DFT results

Within DFT (PBEsol), rock-salt ZnO in Fm-3m is found to have a mean lattice thermal conductivity at 300 K of 9.270 W/(m K) and a mean lattice thermal conductivity at 300 K with a single isotope of each element of 9.390 W/(m K). Experimentally, ZnO (P63mc) has a thermal conductivity of 0.6 W/(cm K).
Within PET-OMAD-S (machine-learned potential), InBN$_2$ in No. 115 (remark: doubtful) is found to have a mean lattice thermal conductivity at 300 K of 37.77 W/(m K), a lattice thermal conductivity across the c axis at 300 K of 39.19 W/(m K), a lattice thermal conductivity along the c axis at 300 K of 34.93 W/(m K) and a mean lattice thermal conductivity at 300 K with a single isotope of each element of 38.07 W/(m K).
cadmium chloride in No. 166 (3 GPa) was studied in PET-MAD-S 1.6+D3(BJ) (machine-learned potential), where its mean lattice thermal conductivity at 300 K equals 3.744 W/(m K), its lattice thermal conductivity across the c axis at 300 K equals 4.326 W/(m K), its lattice thermal conductivity along the c axis at 300 K equals 2.580 W/(m K) and its mean lattice thermal conductivity at 300 K with a single isotope of each element equals 3.786 W/(m K).
Within PET-MAD-S 1.6 (machine-learned potential), wurtzite aluminum nitride (under uniaxial strain of -1.5% in the [1$\bar{1}$00] direction) is found to have a mean lattice thermal conductivity at 300 K of 287.4 W/(m K), a lattice thermal conductivity across the c axis at 300 K of 290.1 W/(m K), a lattice thermal conductivity along the c axis at 300 K of 281.9 W/(m K) and a mean lattice thermal conductivity at 300 K with a single isotope of each element of 287.8 W/(m K). In experiments on unstrained AlN (P63mc), the thermal conductivity is 260 W/(m K) (substrate ceramic) and the thermal conductivity is 180 W/(m K) (ceramic, sintered). In experiments on unstrained AlN (wurtzite, P63mc), the thermal conductivity is 2.85 W/(cm K) (300 K, highest measured value).
FeSi-type osmium monosilicide was studied in PET-MAD-S 1.6 (machine-learned potential), where its mean lattice thermal conductivity at 300 K equals 17.60 W/(m K) and its mean lattice thermal conductivity at 300 K with a single isotope of each element equals 17.84 W/(m K).
B2AlN3 in Imm2 was studied in PET-OMat-S (machine-learned potential), where its mean lattice thermal conductivity at 300 K equals 111.3 W/(m K) and its mean lattice thermal conductivity at 300 K with a single isotope of each element equals 117.2 W/(m K).
GaIn$_2$P$_3$ in No. 119 was studied in PET-MAD-S 1.6 (machine-learned potential), where its mean lattice thermal conductivity at 300 K equals 41.26 W/(m K), its lattice thermal conductivity across the c axis at 300 K equals 44.38 W/(m K) and its mean lattice thermal conductivity at 300 K with a single isotope of each element equals 42.12 W/(m K).
half-Heusler ScNiSb (under biaxial strain of +0.75% in the (001) plane) was studied in PET-OMAD-S+D3(BJ) (machine-learned potential), where its mean lattice thermal conductivity at 300 K equals 14.72 W/(m K), its lattice thermal conductivity across the c axis at 300 K equals 14.59 W/(m K), its lattice thermal conductivity along the c axis at 300 K equals 14.98 W/(m K) and its mean lattice thermal conductivity at 300 K with a single isotope of each element equals 15.13 W/(m K). Experiment gives unstrained ScNiSb (F-43m) a thermal conductivity of 8.1 W/(m K) (295 K, measured total).
Ga2NP in Pmc21 was studied in PET-OMat-S (machine-learned potential), where its mean lattice thermal conductivity at 300 K equals 47.11 W/(m K) and its mean lattice thermal conductivity at 300 K with a single isotope of each element equals 48.53 W/(m K).
Within PET-OMat-S (machine-learned potential), ZnAl2O4 spinel in Fd-3m (+1.6% uniaxial strain along [001]) is found to have a mean lattice thermal conductivity at 300 K of 20.99 W/(m K), a lattice thermal conductivity across the c axis at 300 K of 21.28 W/(m K), a lattice thermal conductivity along the c axis at 300 K of 20.41 W/(m K) and a mean lattice thermal conductivity at 300 K with a single isotope of each element of 21.54 W/(m K). As measured, unstrained ZnAl2O4 (Fd-3m) has a thermal conductivity of 27.3 W/(m K) (ceramic, 97.0% dense, xenon flash).
wurtzite magnesium telluride in No. 186 was studied in PET-OMat-S (machine-learned potential), where its mean lattice thermal conductivity at 300 K equals 11.77 W/(m K), its lattice thermal conductivity across the c axis at 300 K equals 11.17 W/(m K), its lattice thermal conductivity along the c axis at 300 K equals 12.97 W/(m K) and its mean lattice thermal conductivity at 300 K with a single isotope of each element equals 12.22 W/(m K).
ScAlN$_2$ in No. 166 was studied in PET-OMAD-S (machine-learned potential), where its mean lattice thermal conductivity at 300 K equals 23.94 W/(m K), its lattice thermal conductivity across the c axis at 300 K equals 24.20 W/(m K), its lattice thermal conductivity along the c axis at 300 K equals 23.42 W/(m K) and its mean lattice thermal conductivity at 300 K with a single isotope of each element equals 23.95 W/(m K).
Li2O in Fm-3m was studied in PET-MAD-S 1.6+D3(BJ) (machine-learned potential), where its mean lattice thermal conductivity at 300 K equals 33.57 W/(m K) and its mean lattice thermal conductivity at 300 K with a single isotope of each element equals 35.67 W/(m K).
Within PET-OMAD-S (machine-learned potential), cubic diamond (carbon) (15 GPa) is found to have a mean lattice thermal conductivity at 300 K of 2294 W/(m K) and a mean lattice thermal conductivity at 300 K with a single isotope of each element of 3001 W/(m K). In the lab, C (Fd-3m) at ambient pressure shows a thermal conductivity of 2200 W/(m K) (300 K).
Within PET-OMAD-S (machine-learned potential), GaAlN$_2$ in No. 166 is found to have a mean lattice thermal conductivity at 300 K of 16.86 W/(m K), a lattice thermal conductivity across the c axis at 300 K of 17.21 W/(m K), a lattice thermal conductivity along the c axis at 300 K of 16.16 W/(m K) and a mean lattice thermal conductivity at 300 K with a single isotope of each element of 16.96 W/(m K).
BAl2As3 in I-4m2 was studied in PET-OMAD-S+D3(BJ) (machine-learned potential), where its mean lattice thermal conductivity at 300 K equals 39.90 W/(m K), its lattice thermal conductivity across the c axis at 300 K equals 46.76 W/(m K) and its mean lattice thermal conductivity at 300 K with a single isotope of each element equals 40.32 W/(m K).
Within PET-OMat-S (machine-learned potential), half-Heusler ScPdSb in No. 216 is found to have a mean lattice thermal conductivity at 300 K of 12.12 W/(m K) and a mean lattice thermal conductivity at 300 K with a single isotope of each element of 12.45 W/(m K).
Within PET-OMat-S (machine-learned potential), KZnAs in No. 194 (under uniaxial strain of +1% in the [0001] direction) is found to have a mean lattice thermal conductivity at 300 K of 3.185 W/(m K), a lattice thermal conductivity across the c axis at 300 K of 4.165 W/(m K), a lattice thermal conductivity along the c axis at 300 K of 1.225 W/(m K) and a mean lattice thermal conductivity at 300 K with a single isotope of each element of 3.235 W/(m K).
Within DFT (PBEsol), cubic boron arsenide (under biaxial strain of -1.5% in the (001) plane) is found to have a mean lattice thermal conductivity at 300 K of 1213 W/(m K), a lattice thermal conductivity across the c axis at 300 K of 1201 W/(m K), a lattice thermal conductivity along the c axis at 300 K of 1237 W/(m K) and a mean lattice thermal conductivity at 300 K with a single isotope of each element of 1384 W/(m K). When BAs (zincblende, F-43m) is measured, the thermal conductivity is 1000 W/(m K) (single crystal, grown by CVT with NH4I). When unstrained BAs (F-43m) is measured, the thermal conductivity is 1160 W/(m K) (295 K, time-domain thermoreflectance). When unstrained BAs (zincblende, F-43m) is measured, the thermal conductivity is 1300 W/(m K) (single crystal, 298 K).
InAlPAs in No. 156 (under biaxial strain of -1.2% in the (0001) plane) was studied in PET-MAD-S 1.6 (machine-learned potential), where its mean lattice thermal conductivity at 300 K equals 35.31 W/(m K), its lattice thermal conductivity across the c axis at 300 K equals 37.90 W/(m K), its lattice thermal conductivity along the c axis at 300 K equals 30.15 W/(m K) and its mean lattice thermal conductivity at 300 K with a single isotope of each element equals 35.40 W/(m K).
Within DFT (PBEsol), zincblende beryllium sulfide (9 GPa) is found to have a mean lattice thermal conductivity at 300 K of 296.6 W/(m K) and a mean lattice thermal conductivity at 300 K with a single isotope of each element of 354.7 W/(m K).
Li2ZrN2 in P-3m1 (+2% uniaxial strain along [11-20]) was studied in DFT (PBEsol) (remark: doubtful), where its mean lattice thermal conductivity at 300 K equals 11.63 W/(m K) and its mean lattice thermal conductivity at 300 K with a single isotope of each element equals 11.90 W/(m K).
Within PET-OMat-S (machine-learned potential), ScInN$_2$ in No. 123 (3 GPa) is found to have a mean lattice thermal conductivity at 300 K of 15.09 W/(m K), a lattice thermal conductivity across the c axis at 300 K of 16.46 W/(m K), a lattice thermal conductivity along the c axis at 300 K of 12.36 W/(m K) and a mean lattice thermal conductivity at 300 K with a single isotope of each element of 15.11 W/(m K).
Within PET-OMat-S (machine-learned potential), zincblende beryllium selenide in No. 216 (12 GPa) is found to have a mean lattice thermal conductivity at 300 K of 139.6 W/(m K) and a mean lattice thermal conductivity at 300 K with a single isotope of each element of 255.7 W/(m K).